Computed values

GGA-PBEsol run on TiMnO3-I, -4.5% biaxial strain in the (0001) plane finished: volume = 10.0 Å³/atom; vs observed: unstrained TiMnO3 (R-3): volume = 10.89 Å³/atom (diffraction)
r²SCAN run on Pb5Sn2Si (space group P3m1) finished: volume = 37.1 Å³/atom
GGA-PBEsol run on HfNb2CN2 (space group Imm2), -1.2% uniaxial strain along [010] finished: volume = 10.9 Å³/atom
SevenNet-l3i5 (machine-learned potential) run on Ta4N5 (space group I4/m), -2% biaxial strain in the (110) plane finished: volume = 11.1 Å³/atom
r2SCAN+D3(BJ)-ATM run on rutile SnO2 (space group P4_2/mnm) finished: volume = 12.0 Å³/atom; vs observed: volume = 11.97 Å³/atom (diffraction)
GGA-PBE run on TaO2F (space group P42/mmc), at 4.5 GPa finished: volume = 15.0 Å³/atom
r²SCAN run on rock-salt LaS finished: volume = 25.5 Å³/atom; vs observed: volume = 25.08 Å³/atom (diffraction)
non-SCC DFTB (tight binding) run on 2H-SiC, started as wurtzite finished: volume = 10.6 Å³/atom; vs observed: volume = 10.34 Å³/atom (diffraction)
LDA run on Mn3S4 (space group Fd-3m) (remark: not the ground state; doubtful) finished: volume = 15.7 Å³/atom
RPBE run on oP10-FeB4 finished: volume = 7.2 Å³/atom; vs observed: volume = 7.28 Å³/atom (diffraction)
r²SCAN run on SnInCuO4 (space group Pmc2_1) finished: volume = 12.0 Å³/atom
GFN1-xTB (tight binding) run on wurtzite AlP, -1% uniaxial strain along [1-100] finished: volume = 21.4 Å³/atom
GGA-PBEsol run on AlInO3 (space group P6_3/mmc), at 3 GPa finished: volume = 10.8 Å³/atom
PET-MAD-S 1.6 (machine-learned potential) run on GaBP2 (space group R3m) finished: volume = 15.7 Å³/atom
r2SCAN+rVV10 run on Ta2ScLaS8 (space group Cm) finished: volume = 23.6 Å³/atom
GGA-PBEsol run on β-quartz GeO2 finished: volume = 16.4 Å³/atom; vs observed: GeO2 (P42/mnm): volume = 9.23 Å³/atom (diffraction)